Simulation summary

- InGaBi2 (space group P-4m2), (001) surface, 14.2 Å film: DFT-LDA (remark: doubtful: the k-mesh, or the interpolation on it, may be too coarse) mean density of states in a window of roughly ±0.2 eV centred on E_F 0.321 states/eV per atom
- Fe4HfMnO8 (space group F-43m): DFT (PBEsol) (remark: not the ground state) V/N 11.0 A^3/atom
- WMoSe4 (space group Pmmn), sheet, 4 layers: HSE06 hybrid DFT calculated E_g 1.43 eV [experiment: Mo0.5W0.5Se2 (monolayer, P63/mmc): optical gap = 1.65 eV (monolayer, 12 K, photoluminescence)]
- Al2PAs (space group P3m1), neutral As vacancy (site 2 of 3), 48-atom cell: DFT (PBEsol) (remark: doubtful: the moment doesn't fit the electron count, so bands are partly filled on this k-mesh) calculated widest gap in the density of states around E_F 0.229 eV, calculated energy separation between the highest filled and lowest empty states 0.000 eV
- Ga3AlAs2P2 (space group Cm), (010) surface, 9.8 Å film: HSE06@PBE conduction band minimum below the vacuum level 4.08 eV
- LaCuOSe (100) (space group P4/nmm), 6.0 Å thick film: PBE+U+D3 calculated minimum direct energy gap 1.454 eV [experiment: bulk LaCuOSe (ZrCuSiAs type, P4/nmm): band gap = 2.8 eV]
- CaHfSi2 (space group Amm2): DFT-LDA calculated E_g 0.00 eV
- InSnO3Br (space group Pmmm): DFT (PBEsol) unit-cell parameter a 3.595 angstrom, length of lattice vector b 4.005 angstrom, lattice parameter c 6.595 angstrom
- PdAg2 (001) (space group Immm), 4.3 Å thick film: DFT (PBE) mean nearest-neighbour (NN) spacing 2.813 angstrom, film thickness measured between the outermost atomic centers 2.795 angstrom, min. internuclear distance 2.794 angstrom
- zinc-blende GaP (space group F-43m), (110) surface, 15.4 Å film: PET-OMAD-S (machine-learned potential) surface energy γ 0.88 J/m^2 [experiment: surface energy = 1.9 J/m² (zinc-blende, (110) face)]
- Sr4HfTiZr2O12 (space group P4/m): DFT (PBEsol) ρ_calc 5.992 g cm⁻³, mean nearest-neighbour (NN) spacing 2.131 angstrom, unit-cell parameter a 5.670 angstrom, lattice parameter c 8.200 angstrom, average distance d_avg from Hf to the 6 nearest atoms 2.070 angstrom, average distance d_avg from Ti to the 6 nearest atoms 1.978 angstrom
- GaAl2Sb3, thin film exposing the (11-20) face, thickness ≈ 9 Å, indexed as {110} in the underlying cubic cell, Bi substituted for the outermost Sb: DFT (PBE) calculated E_g 0.50 eV